First-principles data

In experiments on AgAlSe2 (I-42d), the volume is 23.83 Å³/atom (diffraction). chalcopyrite AgAlSe<sub>2</sub> was studied in MACE-MPA-0 (machine-learned potential), where its volume per atom equals 25.4 Å^3/atom.